At the PBEsol level, ScAl4P3Se3 [Pmm2] shows a softest optical mode frequency at q = 0 (negative if unstable) of 39.10 cm^-1.
At the PBEsol level, HfPdNiAl [P6_3mc] shows an average volume per atom of 15.3 Å^3/atom.
At the PBEsol level, CsCdSb [P6_3/mmc] shows a G_VRH of 14.13 GPa, an E_VRH of 35.13 GPa, an elastic tensor component C11 of 60.71 GPa, an elastic tensor component C12 of 24.71 GPa, an elastic tensor component C13 of 7.66 GPa and an elastic tensor component C33 of 27.18 GPa.
At the r2SCAN level, Y4ZrTiZn6 [C2/m] shows a ΔEf of -0.31 eV per atom.
According to HSE06, Cd3STe2 [Imm2] (-3% biaxial strain in the (001) plane, other dimensions held) has a calculated energy band gap of 1.47 eV.
At the r2SCAN level, K2ZnCdSTe2 [Cm] (remark: without LO-TO splitting) shows a highest optical phonon frequency at Γ of 342 cm^-1.
Experimentally, unstrained Ni0.5Pt0.5 (alloy, Fm-3m) has a saturation moment per atom of 0.22 μB (average moment per atom). According to HSE06, NiPt [R-3m] (+2.25% biaxial strain in the (10-10) plane) has a magnetic moment of 0.59 μ_B/atom.
At the HISS level, TiAl3-type VPd3 shows a magnetic moment of 0.68 μ_B/atom.
At the PBEsol level, L1₁-ordered PtCu shows a phonon-limited basal-plane resistivity at 300 K of 2.739 μΩ cm, a ρph(300 K) along c of 4.760 μΩ cm, an electron-phonon coupling strength λ of 0.146 and an electron mean free path at 300 K of 28.15 nm.
At the HSE06 level, V2MoO8 [Cmm2] (remark: doubtful: it relaxed to a cell whose proportions differ from the given one's by over 8%) shows a calculated energy band gap of 2.67 eV.
According to r2SCAN+rVV10, Rb4KAgTe2H2 [I4/mmm] has an average volume per atom of 30.8 Å^3/atom.
At the LAK level, Ti3MgC [Pm-3m] shows an average volume per atom of 15.7 Å^3/atom.
According to HSE06, LaNiGa [P4/nmm] has a DOS within ~0.2 eV of EF of 0.459 states/eV per atom.
According to PBEsol, Sn2Te [P6_3/mmc] (on the lattice of Pt2Te) has a bulk resistivity × MFP, c direction of 5.919 10⁻¹⁶ Ω m².
At the r2SCAN+rVV10 level, SrCaSb4 [P-1] shows a DOS within ~0.4 eV of EF of 0.255 states/eV per atom.
At the r2SCAN+D4 level, Al7N2P5 [R3m] (on the lattice of Ga7N2P5) shows a calculated Eg (direct) of 0.736 eV.
At the DSH level, Ca3AsIBr2 [P4/mmm] shows a calculated Eg (direct) of 2.978 eV.
According to HSE06, Na2CdSiS3Te [Cm] (remark: without LO-TO splitting) has a highest optical phonon frequency at Γ of 546 cm^-1.
At the PBEsol level, Sr3Al2As4 [C2/m] shows a ΔEf of -0.92 eV per atom.
According to PBEsol, CuGeSiP3 [Cm] has a Debye temperature from elastic constants of 468.1 K.
At the PET-MAD-S 1.6 (machine-learned potential) level, In5Al2As5P2 [R3m] shows an elastic tensor component C44 of 26.43 GPa, a νH of 0.295, a Vickers hardness (empirical model) of 4.454 GPa, a polycrystalline longitudinal sound velocity of 4.573 km s⁻¹, a polycrystalline transverse sound velocity of 2.465 km s⁻¹ and a Debye temperature from elastic constants of 276.5 K.
At the PET-OMat-S (machine-learned potential) level, InGa3AsSb3 [R3m] (-1.5% biaxial strain in the (0001) plane) (remark: without LO-TO splitting) shows a highest optical phonon frequency at Γ of 238 cm^-1.
According to GW (G0W0 from HSE06), KAg3TiSe4 [P-43m] has a calculated Eg (direct) of 3.231 eV.
At the SG4 level, InAlSe2 [C2/c] shows a softest optical mode frequency at q = 0 (negative if unstable) of -34.28 cm^-1.